Mn₆Sn₆Y [P6/mmm] by DFT (PBEsol) => electronic DOS in a window of about ±0.4 eV centered on the Fermi energy 0.594 states/eV per atom, near-EF spin polarization -15.10 %, maximum spin magnetic moment on a single atom 2.283 μB [experimental value: ordered moment = 2.26 μB (single crystal, for Mn, 3 K, saturation magnetization per Mn)]
Cd₂CoMgO₄ [Cm], -4.5% axial strain in the [001] direction by DFT (PBEsol) => maximum first-shell bond length around cadmium 2.243 angstrom, average Poisson strain 2.027 %
AlPtW₆ [Pm3̄], +1% biaxial strain parallel to (001) by EAM (force field) => E(ε) − E(0) 5.864 meV per atom, mean in-plane stress σ∥ (positive = tensile) 5.578 GPa
rock salt OZn, +1.5% biaxial strain parallel to (001) by DFT (PBE) => static dielectric constant ε0 40.9 [experimental value: unstrained OZn (P63mc): static permittivity = 8.2 (infrared value, clamped)]
Hg₂Te₃Zn [C2], +2% biaxial strain parallel to (001) by DFT (PBE) => E(ε) − E(0) 2.625 meV per atom, mean in-plane stress σ∥ (positive = tensile) 0.664 GPa
ZrHfO4 [P-4m2], +2% biaxial strain in the (001) plane by AM05 => V/N 11.4 Å^3/atom
Co₂NiRuSi₈ [C2/m], +0.5% biaxial strain parallel to (010) by GFN1-xTB (tight binding) => V/N 14.6 Å^3/atom
AuBrILi [P3m1] by DFT-LDA => theoretical smallest direct gap 0.503 eV
NbO₄Sc [P4̄m2], at a pressure of 20 GPa by SevenNet-0 (machine-learned potential) (remark: doubtful) => V/N 9.7 Å^3/atom
AlBN₂ [Pmc2₁], +3% axial strain in the [100] direction by r2SCAN meta-GGA (remark: doubtful) => conduction-band effective mass 0.47 m0
ordered Ge₁.₅Si₁.₅N₄ [C2] by PET-OMat-S+D3(BJ) (machine-learned potential) => minimum optical phonon frequency ω_min at the Γ point (imaginary modes negative) 180.4 cm⁻¹
Cu₂GaInO₄ [P3̄m1] by DFT (PBEsol) => length of lattice vector a 3.136 angstrom, unit-cell parameter c 11.52 angstrom, mass density 6.358 g/cm^3, mean NN distance 1.895 angstrom
wurtzite GaN, at a pressure of 6 GPa by DFT (PBE) (remark: without LO-TO splitting) => top zone-centre optical mode 682 cm⁻¹ [experimental value: GaN (P63mc) at ambient pressure: highest zone-centre phonon = 692 cm⁻¹ (300 K, inelastic x-ray scattering)]
NbS₄Ti [P6̄m2], strained +2.25% in shear between [112̄0] and [11̄00] by DFT-LDA => electronic DOS in a window of about ±0.2 eV centered on the Fermi energy 0.537 states/eV per atom, E(ε) − E(0) 1.773 meV per atom, τ 1.387 GPa
CdTe [P6₃/mmc] by DFT (PBE) => mass density 6.853 g/cm^3, mean NN distance 3.075 angstrom, length of lattice vector a 4.337 angstrom, unit-cell parameter c 7.139 angstrom, minimum pair distance r_min around Cd sites 3.075 angstrom [experimental value: CdTe (zincblende, F-43m): density = 5.8 g/cm³ (300 K)]
NbSi₄Ti [Amm2], +3% axial strain in the [001] direction by r²SCAN+rVV10 => electronic DOS in a window of about ±0.2 eV centered on the Fermi energy 0.406 states/eV per atom